Computed values

Cd2Hg3Se5 in R3m
functional: SG4
volume per atom: 28.7 A^3/atom

GeSi9 in Imm2, no. 44
functional: PBEsol
volume per atom: 20.3 A^3/atom

Co3YB2 in P6/mmm, no. 191, at a pressure of 15 GPa
functional: HSE06
volume per atom: 9.9 A^3/atom
observed: Co3YB2 (P6/mmm) at ambient pressure: volume 11.01 Å³/atom (diffraction)

Al2PSb in R3m, no. 160
functional: HSE06
volume per atom: 24.7 A^3/atom

CuHg2BS4 in I-4
functional: BEEF-vdW
volume per atom: 20.2 A^3/atom

PtRhCu6 in P4/mmm
functional: MACE-MPA-0 (machine-learned potential)
volume per atom: 12.8 A^3/atom

β-tellurium(VI) oxide, uniaxial strain ∥ [0001]: -1.6%
functional: r2SCAN+D3(BJ)
volume per atom: 11.3 A^3/atom
observed: unstrained TeO3 (R-3c): volume 11.35 Å³/atom (diffraction)

BiKF4 in P4/mmm, no. 123
functional: LDA
volume per atom: 15.5 A^3/atom

calcite calcium carbonate, at a pressure of 16 GPa
functional: PBEsol
volume per atom: 10.4 A^3/atom
observed: CaCO3 (R-3c) at ambient pressure: volume 12.23 Å³/atom (298 K, diffraction)

SnGaZn2Pd4 in P4/mmm, no. 123
functional: PBEsol
volume per atom: 14.8 A^3/atom

SnFr2Cl4 in I4/mmm, no. 139
functional: PET-MAD-S 1.6 (machine-learned potential)
volume per atom: 38.4 A^3/atom

CaN2Cl2 in C2/m
functional: r2SCAN+D3(BJ)
volume per atom: 25.6 A^3/atom

MgO in Fm-3m, +2% uniaxial strain along [001]
functional: PBEsol
volume per atom: 9.5 A^3/atom
observed: unstrained MgO (Fm-3m): volume 9.33 Å³/atom (298 K, diffraction)

InB3N4 in P-43m, no. 215, -1% isotropic strain within the (111) plane
functional: PBEsol
volume per atom: 7.9 A^3/atom

B20 rhodium monogermanide in P2_13, no. 198
functional: PBEsol
volume per atom: 14.2 A^3/atom
observed: RhGe (Pnma): volume 15.01 Å³/atom (diffraction)

ScInAl2N4 in R3m, +1% biaxial strain in the (0001) plane
functional: r2SCAN
volume per atom: 10.3 A^3/atom

Ru2Ti in Fd-3m, no. 227
functional: HSE06
volume per atom: 14.8 A^3/atom

In3Ga2P2Sb3 in R3m
functional: LDA
volume per atom: 27.9 A^3/atom

ScYSrTe4 in P2/m, no. 10, +0.8% isotropic strain within the (001) plane
functional: PBEsol
volume per atom: 34.9 A^3/atom

wurtzite indium monoantimonide in P6_3mc, no. 186, uniaxial strain ∥ [0001]: +1.5%
functional: PET-OMat-S (machine-learned potential)
volume per atom: 36.9 A^3/atom
observed: unstrained InSb (F-43m): volume 33.85 Å³/atom (diffraction)

Cd4SSeTe2 in Pmm2, no. 25
functional: HSE06
volume per atom: 24.8 A^3/atom

PdBaSi3 in I4mm, no. 107
functional: AM05
volume per atom: 19.4 A^3/atom

IrTi2N in R-3m, no. 166
functional: PET-OMat-S (machine-learned potential)
volume per atom: 12.5 A^3/atom

PbHfAlNaO6 in R3, no. 146
functional: HISS+SOC
volume per atom: 11.6 A^3/atom